Cu6Ge5O14(SO4) (space group P1) by r2SCAN+U → bulk modulus B0 52 GPa
Ta2ZnO6 (space group R3) by PBEsol → bulk modulus B0 151 GPa
Zr3O (space group C2/m) by r²SCAN → bulk modulus B0 136 GPa
GaLa2Se (space group Cmcm) by r²SCAN → bulk modulus B0 62 GPa
TaGe2 (space group Fddd) by r²SCAN → bulk modulus B0 155 GPa
insizwaite (Bi2Pt) by r²SCAN → bulk modulus B0 92 GPa
Ta4NiMg3Bi2La2Sr4O24 (space group P-1) by r²SCAN → bulk modulus B0 127 GPa
Ti6N7 (space group P-3m1) by r²SCAN → bulk modulus B0 285 GPa
AcAl2 (space group P6/mmm) by r²SCAN → bulk modulus B0 61 GPa
Zn2SbN3 (space group Cc) by r2SCAN+rVV10 → bulk modulus B0 153 GPa
Sc2BiO3Cl3 (space group P31m) by r2SCAN+rVV10 → bulk modulus B0 79 GPa
Ge3MoTe3O2F16 (space group P1) by r2SCAN+rVV10 → bulk modulus B0 25 GPa
GaAl3Te6 (space group P1) by r2SCAN+rVV10 → bulk modulus B0 30 GPa
Ta2HfC3 (space group Immm) by PBEsol → bulk modulus B0 314 GPa
IrTi2 (space group I4/mmm) by r²SCAN → bulk modulus B0 194 GPa
Bi5Er8Pb3Te24 (space group Cm) by r2SCAN+rVV10 → bulk modulus B0 32 GPa
Sn2RbCsP2 (space group P2_1/m) by r²SCAN → bulk modulus B0 20 GPa
CrTe3 (space group P-1) by r2SCAN+D4 → bulk modulus B0 26 GPa
WMo3BC3 (space group P-6m2) by r²SCAN → bulk modulus B0 346 GPa
Au2Mn2OS3 (space group P3m1) by r²SCAN → bulk modulus B0 85 GPa
Fe3N (space group C222_1) by r²SCAN → bulk modulus B0 171 GPa [lab value: Fe3N (ε, P6322): bulk modulus 172 GPa]
ZnPbK2O4 (space group P2/c) by r²SCAN → bulk modulus B0 93 GPa
Nb2PSe2 (space group R-3m) by r²SCAN → bulk modulus B0 39 GPa
calcium ferrite (Fe2CaO4) by r2SCAN+U → bulk modulus B0 179 GPa [lab value: bulk modulus 181 GPa (synchrotron powder diffraction in a diamond anvil cell)]